rhombohedral BiSnSbTe4 (R3m) / r²SCAN+rVV10 / directionally averaged hole effective mass (harmonic mean) 0.071 mₑ
rhombohedral Ni4Pd8PtCo3 (R3m) / EAM (force field) (remark: doubtful: the cell and its end members may not have kept one structure) / E_mix (ref. CoPd2Ni and PtPd2Ni, both R3m) -1.441 meV per atom
monoclinic NbTi5N6 (C2/m), (1 0 0) facet, 9.0 Å thick film / PBEsol / surface formation energy 2.83 J m-2
orthorhombic BiSeI (Pnma), neutral antisite iodine on the selenium sublattice, 24 atoms per supercell, pure elements as reference / SevenNet-l3i5 (machine-learned potential) (remark: doubtful: it includes the strain energy of another functional's geometry) / defect formation energy 0.48 eV
FeB-type HfSi (Pnma) / PBE / mean atomic volume 17.2 Å³/atom; vs experiment: volume = 16.97 Å³/atom (diffraction)
monoclinic ZnMg3CdO5 (Cm) / SevenNet-0 (machine-learned potential) / modulus of rigidity (Hill average) 38.67 GPa / polycrystalline Young's modulus (Hill) 103.9 GPa / ω_max(Γ) of the simulation cell 554.1 cm-1 / E_mix (ref. CdZn4O5 and CdMg4O5, both Cm) -4.289 meV per atom
Ga4AlP5 (Imm2), (100) surface, 3.9 Å film / PBEsol / calculated electronic band gap 2.01 eV
GaAl2N3 (P3m1), Sn substituting for Ga, 1 in 4 / PBEsol / length of lattice vector a 3.155 Å / lattice parameter c 7.756 Å / average distance from the dopant site to its 4 nearest neighbors 2.081 Å / relative variation of the volume per atom 3.424 %
Al3NPAs (P3m1), (11-20) surface, 7.3 Å film / r2SCAN / E_vac − E_CBM 3.79 eV
ZnO, (10-10) facet, 5.7 Å thick film / HSE06@PBE / ionization potential 7.39 eV; vs experiment: ionisation energy = 8 eV ((10-10) face)
triclinic SnCSi4 (P1) / r2SCAN (remark: doubtful: it includes the strain energy of another functional's geometry) / E_mix (ref. SnSi2 and CSi2, both Cm) 48.42 meV per atom
monoclinic ordered Sc0.6In0.4N (C2/m) / SevenNet-0 (machine-learned potential) / K0 182 GPa